Within DFT (LDA), Pt8NiAu in P4/m (remark: doubtful: it includes the strain energy of another functional's geometry) is found to have a ΔH_f of 0.05 eV/atom.
Within DFT-HSE06, ordered SnS₀.₂₅Se₀.₇₅ in Pmmm is found to have a calculated E_gap of 0.00 eV. Experiment gives SnS0.25Se0.75 (alloy, Pnma) a band gap of 0.94 eV (300 K).